Calculated properties

At the PBEsol level, Au3CuSn4 [P-3m1] shows an a of 4.279 angstrom, a c-axis lattice parameter of 10.82 angstrom, a calculated density of 10.93 g/cm^3, a mean nearest-neighbour distance of 2.720 angstrom, a d_min(Cu–first shell) of 2.588 angstrom and a maximum first-shell Cu–neighbour separation r_max of 2.744 angstrom.
At the LDA level, ZrCl4 [P2/c] (remark: doubtful) shows a directionally averaged hole effective mass (harmonic mean) of 1.750 m₀.
At the r²SCAN level, MoN4Zn3 [P2_1, No. 4] shows a calculated density of 5.802 g/cm^3, a mean nearest-neighbour distance of 1.879 angstrom, an a of 5.610 angstrom, a lattice constant b of 5.384 angstrom, a c-axis lattice parameter of 6.599 angstrom and a β (conventional cell) of 91.06 degrees.
According to WC, GeHf2O8Si [Pm, No. 6] has a theoretical minimum direct energy gap of 2.420 eV.
When ZrIr3 (Pm-3m) is measured, a = 3.943 Å (Cu3Au type). According to PBE, L12 ZrIr3 [Pm-3m] has an a of 3.977 angstrom, a calculated density of 17.63 g/cm^3 and a mean nearest-neighbour distance of 2.812 angstrom.
According to PBE, Se5Ta2 [Pmm2, No. 25] has a calculated density of 6.749 g/cm^3, a mean nearest-neighbour distance of 2.479 angstrom, an a of 4.927 angstrom, a lattice constant b of 9.417 angstrom, a c-axis lattice parameter of 8.027 angstrom and a mean first-shell distance ⟨R⟩ for the Se site of 2.560 angstrom.
According to LDA, CO2Sn2 [I-4m2, No. 119] (remark: doubtful: it includes the strain energy of another functional's geometry) has a heat of formation of -0.60 eV per atom.
At the HSEsol level, a 2D form of HfS2 shows a theoretical electronic band gap of 2.04 eV.
At the PET-MAD-S 1.6 (machine-learned potential) level, GeSn [I-4m2, No. 119] (+0.8% (001) biaxial strain) shows a mean atomic volume of 29.3 Å³/atom.
At the PBEsol level, Ni6AuHg [P-6m2] (+2.25% biaxial strain in the (11-20) plane) shows a DOS near EF (about ±0.2 eV) of 1.427 states/eV per atom, an electron spin polarization in an energy window around EF of -66.76 %, a maximum local spin moment of 0.443 Bohr magnetons, a strain energy Es of 10.32 meV/atom and an average in-plane stress (tensile positive) of 6.169 GPa.
According to PBE, Ag3Au3Sn2 [P-6m2, No. 187] has a mean atomic volume of 19.9 Å³/atom.
At the LDA level, MoSe5Te3W3 [Pm, No. 6] (remark: doubtful) shows a directionally averaged hole effective mass (harmonic mean) of 1.274 m₀.
At the PBEsol level, FeNi6Pt [Fm-3m, No. 225] shows a DOS near EF (about ±0.2 eV) of 1.146 states/eV per atom, an electron spin polarization in an energy window around EF of -68.21 % and a maximum local spin moment of 2.966 Bohr magnetons.
Experimentally, unstrained N4Si3 (P63/m) has a volume of 10.39 Å³/atom (150 K, diffraction). According to GFN1-xTB (tight binding), γ-N4Si3 [Fd-3m, No. 227] (-0.8% (110) biaxial strain) has a mean atomic volume of 8.9 Å³/atom.
According to PET-MAD-S 1.6 (machine-learned potential), AsGa6P2Sb3 [Pm, No. 6] (-1.6% (001) biaxial strain) has a strain energy Es of 5.405 meV/atom and an average in-plane stress (tensile positive) of -2.244 GPa.
At the SevenNet-0 (machine-learned potential) level, Ba2ZrSnO6 [P4/mmm] shows a heat of formation of -2.76 eV per atom.
According to HSE06@PBE, antifluorite K2Se [Fm-3m, No. 225] (-1.5% (001) biaxial strain) has a theoretical minimum direct energy gap of 3.207 eV.
Experiment gives Ir3V (Pm-3m) a volume of 13.83 Å³/atom (diffraction). At the SevenNet-l3i5 (machine-learned potential) level, Cu3Au-type Ir3V shows a mean atomic volume of 14.2 Å³/atom.
At the PBE level, Ge3Si13 [Pm] (-1.5% biaxial strain in the (001) plane) shows a mean atomic volume of 20.6 Å³/atom.
Experiment gives O2Si (P42/mnm) an optical gap of 8.75 eV (single crystal, 290 K, optical absorption threshold). At the LDA level, O2Si [P6_222, No. 180] shows a theoretical minimum direct energy gap of 5.635 eV.
According to PBE, cerussite (CO3Pb) [Pnma, No. 62] (+2% (001) biaxial strain) has a maximum first-shell Pb–neighbour separation r_max of 2.862 angstrom and a lattice strain Δd/d0 of the (001) planes of -2.113 %.
At the PBEsol level, GaIn3N4 [P2/m, No. 10] shows a DOS near EF (about ±0.4 eV) of 0.048 states/eV per atom.
According to HSE06@PBE, Al2Ga6Se7Te [P3m1, No. 156] has a theoretical minimum direct energy gap of 1.324 eV.
At the PBE level, Tl2Y2S3O [Pm] (+2% biaxial strain in the (001) plane) shows a theoretical electronic band gap of 1.40 eV.
When CSi (6H, P63mc) is measured, the hole mass is 1 m_e (p-type, Hall measurements). At the AM05 level, 33R-CSi (+1.6% [0001] uniaxial strain) shows a directionally averaged hole effective mass (harmonic mean) of 0.706 m₀.
At the PBE level, CdHgSe2 [P-4m2, No. 115] shows a mean atomic volume of 30.2 Å³/atom.
At the WC level, Ti2CSn MAX phase [P63/mmc] (+1.6% biaxial strain in the (0001) plane) shows a mean atomic volume of 15.0 Å³/atom.
According to PBE, layered hexagonal AlN [P63/mmc] (-1.2% uniaxial strain along [0001]) has a strain energy Es of 1.104 meV/atom and a uniaxial stress (tension positive) of -2.670 GPa.
At the LAK level, Li2PbSn [Fm-3m, No. 225] shows a theoretical electronic band gap of 0.00 eV.
At the PET-OMat-S (machine-learned potential) level, Cs2F12Ni3Zr [R-3m, No. 166] shows a mean atomic volume of 17.1 Å³/atom.
According to PBEsol, BaPbHf2O6 [P4/mmm] (+2.25% shear strain between [110] and [001]) has a mean nearest-neighbour distance of 2.226 angstrom, a d_min(Hf–first shell) of 2.045 angstrom and a maximum first-shell Hf–neighbour separation r_max of 2.081 angstrom.
According to PET-MAD-S 1.6 (machine-learned potential), Al3AsP2 [Pmm2, No. 25] (strained +2.4% in shear between [001] and [100]) (remark: without LO-TO splitting) has a highest phonon wavenumber at q = 0 (without LO–TO splitting) of 461 cm^-1.